Calculated properties

crystal	space group	system	method	remark	highest optical phonon frequency at Γ [1/cm]	experimental value
orthorhombic BaI$_2$	-	+4.5% biaxial strain in the (001) plane	DFT-r2SCAN	without LO-TO splitting	102	-
MgY2O4	I4/mmm	-	DFT-PBEsol	without LO-TO splitting	862	-
CdHgSTe	R3m	-1.5% biaxial strain in the (0001) plane	DFT-PBE	without LO-TO splitting	242	-
SiO$_2$	I4$_1$/amd	-2.4% uniaxial strain along [100], other dimensions held	non-SCC DFTB (tight binding)	without LO-TO splitting	1241	unstrained SiO2 (rutile (stishovite), P42/mnm): highest zone-centre phonon 967 cm⁻¹ (Raman scattering)
InAlSb2	P3m1	+2.4% biaxial strain in the (0001) plane	DFT-PBE	without LO-TO splitting	289	-
Ti$_3$Mo$_3$C$_4$Si$_2$	P3m1	-	SevenNet-l3i5 (machine-learned potential)	without LO-TO splitting	646	-
gallium arsenide GaAs	-	2D sheet	DFT-PBE	without LO-TO splitting	302	-
ordered CdS$_{0.5}$Te$_{0.5}$	P3m1	+0.75% biaxial strain in the (0001) plane	DFT-PBEsol	without LO-TO splitting	258	-
rock-salt ScAs	-	-	DFT-PBE	without LO-TO splitting	233	-
TaPbSe2	P-6m2	-2% uniaxial strain along [11-20]	DFT-PBEsol	without LO-TO splitting	284	-
TiHfCN	P4/mmm	+0.8% uniaxial strain along [001]	DFT-PBEsol	without LO-TO splitting	621	-
manganese germanide Mn$_3$Ge	Pm$\bar{3}$m	on the lattice of Ni3Ge	DFT-PBEsol	without LO-TO splitting	340	-
zinc oxide ZnO	-	-	DFT-PBE	without LO-TO splitting	509	highest zone-centre phonon 552 cm⁻¹ (the silent B1 mode, at 10 K, by inelastic neutron scattering, on a single crystal)
ordered Mo$_{0.5}$W$_{0.5}$O$_3$	P4/mmm	+0.5% biaxial strain in the (001) plane	DFT-PBE	without LO-TO splitting	942	-
yttrium tantalum oxide YTaO$_4$	I$\bar{4}$m2	-	DFT-PBE	without LO-TO splitting	688	YTaO4 (M fergusonite (monoclinic)): highest zone-centre phonon 825 cm⁻¹ (Raman-active modes only, Raman spectroscopy)
rock-salt VC	Fm$\bar{3}$m	-	optB86b-vdW	without LO-TO splitting	556	-
TiS2	P-3m1	+3% biaxial strain in the (0001) plane	PBE+D3(BJ)	without LO-TO splitting	354	-
potassium cadmium phosphide K$_4$CdP$_2$	R$\bar{3}$m	+1.6% uniaxial strain along [11-20]	DFT-PBEsol	without LO-TO splitting	345	unstrained K4CdP2 (R-3m): highest zone-centre phonon 355 cm⁻¹ (powder, far-infrared absorption)
intermetallic WAg$_3$	I4/mmm	-	EAM (force field)	doubtful: it relaxed to a cell whose proportions differ from the given one's by over 8%; without LO-TO splitting	180	-
BaGa2H2	P-3m1	+3% uniaxial strain along [0001]	DFT-r2SCAN	doubtful; without LO-TO splitting	1467	-
magnesium zirconium tin sulfide Mg$_2$ZrSnS$_6$	R3	-	PET-OMat-S (machine-learned potential)	without LO-TO splitting	333	-
calcium vanadium chromium oxide CaVCrO$_4$	Imma	-	PET-OMat-S (machine-learned potential)	without LO-TO splitting	640	-
Be$_2$Zn$_3$S$_4$Se	R3m	-	DFT-PBEsol	without LO-TO splitting	618	-
CdIn2HfO6	P-6m2	-	MACE-MPA-0 (machine-learned potential)	without LO-TO splitting	606	-
Cd$_2$HgS$_2$Se	P3m1	+1.6% biaxial strain in the (0001) plane	DFT-r2SCAN	without LO-TO splitting	276	-
PbSe	-	sheet	DFT-PBEsol	without LO-TO splitting	172	-
cubic VN	-	-	DFT-PBE	without LO-TO splitting	359	-
intermetallic VW$_3$	Cmmm	-	AM05	without LO-TO splitting	278	-
gallium phosphide GaP	R$\bar{3}$m	-	DFT-r2SCAN	without LO-TO splitting	466	GaP (F-43m): highest zone-centre phonon 364.8 cm⁻¹ (far-infrared ellipsometry)
CuPt-ordered In$_{0.5}$Ga$_{0.5}$P	-	-	GFN1-xTB (tight binding)	without LO-TO splitting	343	In0.5Ga0.5P (alloy, F-43m): highest zone-centre phonon 372 cm⁻¹ (infrared transmission)
B2 MgSc	Pm-3m	-	DFT-r2SCAN	without LO-TO splitting	269	-
MoOS	F$\bar{4}$3m	+5.4% shear strain between [001] and [110]	PET-OMat-S (machine-learned potential)	without LO-TO splitting	395	-